Computed values

Within PBE0, the point defect V_{Sn}^{×} in SnMgO2 (No. 11) (32-site supercell) (remark: doubtful) is found to have a calculated maximum bandgap in the neighbourhood of the Fermi energy of 1.881 eV.

Zr substituting for Sn (site 1 of 2) in a sheet of Sn3Se2S4 (1 in 12) was studied in PBE0@PBE, where its calculated maximum bandgap in the neighbourhood of the Fermi energy equals 2.536 eV and its calculated HOMO-LUMO energy gap ΔE_HL equals 2.536 eV.

Within HSE, PdSeS (No. 14) is found to have a calculated maximum bandgap in the neighbourhood of the Fermi energy of 0.875 eV and a calculated HOMO-LUMO energy gap ΔE_HL of 0.875 eV. In the lab, PdSeS (alloy, Pbca) shows a band gap of 0.65 eV.

Within GGA-PBE, tetragonal strontium carbide is found to have a calculated maximum bandgap in the neighbourhood of the Fermi energy of 1.694 eV and a calculated HOMO-LUMO energy gap ΔE_HL of 1.694 eV.

The point defect In_{Sc}^{×} in ScCu2InO4 (No. 10) (32-site supercell) was studied in GGA-PBE, where its calculated maximum bandgap in the neighbourhood of the Fermi energy equals 1.075 eV and its calculated HOMO-LUMO energy gap ΔE_HL equals 1.075 eV.

The point defect Al_{Ga}^{×} (site 3 of 4) in Ga2AlP3 (No. 156) (48-site supercell) was studied in GGA-PBE, where its calculated maximum bandgap in the neighbourhood of the Fermi energy equals 1.575 eV and its calculated HOMO-LUMO energy gap ΔE_HL equals 1.575 eV.

β-lithium phosphate was studied in LDA, where its calculated maximum bandgap in the neighbourhood of the Fermi energy equals 6.039 eV and its calculated HOMO-LUMO energy gap ΔE_HL equals 6.039 eV. In the lab, Li3PO4 (Pnma) shows an optical gap of 8.16 eV (single crystal, 293 K, optical absorption edge at K = 100 cm-1).

A neutral P-on-As antisite in CuPt-ordered Ga2PAs (R3m) (28-atom cell) was studied in WC, where its calculated maximum bandgap in the neighbourhood of the Fermi energy equals 0.906 eV and its calculated HOMO-LUMO energy gap ΔE_HL equals 0.906 eV. When undoped GaP0.5As0.5 (alloy, F-43m) is measured, the band gap is 2.05 eV.

Within HSE06@PBE, the point defect V_{O}^{×} (site 2 of 2) in GeHfO4 (No. 186) (36-site supercell) is found to have a calculated maximum bandgap in the neighbourhood of the Fermi energy of 4.941 eV and a calculated HOMO-LUMO energy gap ΔE_HL of 4.941 eV.

Within B3LYP, CuAlCr4S8 (No. 119) is found to have a calculated maximum bandgap in the neighbourhood of the Fermi energy of 1.856 eV, a calculated HOMO-LUMO energy gap ΔE_HL of 1.856 eV and a largest local spin magnetic moment μ_spin of 2.786 μB. Measurements on CuAlCr4S8 (orthorhombic distorted breathing pyrochlore, Imm2) find an ordered moment of 2.2 μB (for Cr, 2 K, powder neutron diffraction).

The point defect Li_{i}^{×} in rutile (titanium dioxide) (24-site supercell) was studied in mBJ, where its calculated maximum bandgap in the neighbourhood of the Fermi energy equals 2.907 eV and its calculated HOMO-LUMO energy gap ΔE_HL equals 0.000 eV. Measurements on undoped TiO2 (rutile, P42/mnm) find a band gap of 3.0 eV.

Within GGA-PBEsol, Mg4AsBr3Cl2 (No. 189) is found to have a calculated maximum bandgap in the neighbourhood of the Fermi energy of 1.984 eV and a calculated HOMO-LUMO energy gap ΔE_HL of 1.984 eV.

Within revTPSS, In2Mn2O7 (No. 227) is found to have a calculated maximum bandgap in the neighbourhood of the Fermi energy of 0.677 eV and a calculated HOMO-LUMO energy gap ΔE_HL of 0.677 eV.

Within PBEsol0, Ge3Si (C2/m) (under +1% of biaxial strain in the (11-20) plane) is found to have a calculated maximum bandgap in the neighbourhood of the Fermi energy of 1.212 eV and a calculated HOMO-LUMO energy gap ΔE_HL of 1.212 eV.

Within LDA, the point defect Bi_{Zr} in ZrGe2SiO8 (No. 12) (1 out of 4) is found to have a calculated maximum bandgap in the neighbourhood of the Fermi energy of 1.256 eV and a calculated HOMO-LUMO energy gap ΔE_HL of 0.037 eV.

Within HSE03, Cu substituting for Zn in HgZnSSe (P3m1) (1 in 9) is found to have a calculated maximum bandgap in the neighbourhood of the Fermi energy of 0.618 eV, a total spin magnetic moment of the cell of 1 μB and a largest local spin magnetic moment μ_spin of 0.261 μB.

Se substituting for Te (next to 3 Cd and 1 Zn) in CdZnTe2 (P3m1) (1 in 18) was studied in HSE, where its calculated maximum bandgap in the neighbourhood of the Fermi energy equals 1.772 eV and its calculated HOMO-LUMO energy gap ΔE_HL equals 1.772 eV.

Within optB88-vdW, the point defect V_{Si}^{×} in MgZnSiO4 (No. 74) (28-site supercell) (remark: doubtful: the run may have ended in a false, metastable or unconverged electronic or spin state) is found to have a calculated maximum bandgap in the neighbourhood of the Fermi energy of 3.351 eV.

The point defect O_{i}^{×} in corundum (aluminum oxide) (40-site supercell) was studied in PBE0@PBE, where its calculated maximum bandgap in the neighbourhood of the Fermi energy equals 8.017 eV and its calculated HOMO-LUMO energy gap ΔE_HL equals 8.017 eV. Experiment gives undoped Al2O3 (R-3c) a band gap of 8.8 eV.

PbCdTe2 (No. 160) was studied in r2SCAN+D3(BJ), where its calculated maximum bandgap in the neighbourhood of the Fermi energy equals 0.741 eV and its calculated HOMO-LUMO energy gap ΔE_HL equals 0.741 eV.

Within GGA-PBE, the point defect O_{N} in ScGaN2 (No. 166) (1 out of 14) is found to have a calculated maximum bandgap in the neighbourhood of the Fermi energy of 1.612 eV and a calculated HOMO-LUMO energy gap ΔE_HL of 0.000 eV.

Within r²SCAN, LiGdSe2 (No. 166) is found to have a calculated maximum bandgap in the neighbourhood of the Fermi energy of 1.425 eV and a calculated HOMO-LUMO energy gap ΔE_HL of 1.425 eV.

β-tin nitride (No. 176) was studied in r2SCAN+rVV10, where its calculated maximum bandgap in the neighbourhood of the Fermi energy equals 0.273 eV and its calculated HOMO-LUMO energy gap ΔE_HL equals 0.273 eV. Experimentally, Sn3N4 (γ, spinel, Fd-3m) has a band gap of 1.55 eV.

YCdInO4 (R3m) was studied in r2SCAN+D3(BJ), where its calculated maximum bandgap in the neighbourhood of the Fermi energy equals 1.472 eV and its calculated HOMO-LUMO energy gap ΔE_HL equals 1.472 eV.